Computed values

tetragonal VMnZn3N4 (No. 113) was studied in r2SCAN, where its largest atomic magnetic moment equals 3.27 μB, its μ_0M equals 0.00 T, its modulus of the electron spin polarization P(E_F) equals 0.00 % and its energy gain of the FM state over the most stable alternative spin configuration equals -8 meV per magnetic atom. Within r2SCAN+U, monoclinic VCr2Ga2O8 (No. 12) is found to have a largest atomic magnetic moment of 2.40 μB, a μ_0M of 0.00 T and an energy gain of the FM state over the most stable alternative spin configuration of -0.8 meV per magnetic atom. Within r2SCAN, trigonal AlNbTi4 (No. 156) is found to have a largest atomic magnetic moment of 0.60 μB, a μ_0M of 0.00 T, a modulus of the electron spin polarization P(E_F) of 9 % and an energy gain of the FM state over the most stable alternative spin configuration of -6 meV per magnetic atom. Within r2SCAN+U, orthorhombic NiTeO3 (nickel tellurite) (No. 62) is found to have a largest atomic magnetic moment of 1.70 μB, a μ_0M of 0.00 T and an energy gain of the FM state over the most stable alternative spin configuration of -24 meV per magnetic atom. As measured, it has an ordered moment of 1.88 μB (for Ni, along b, 2.5 K, neutron powder diffraction).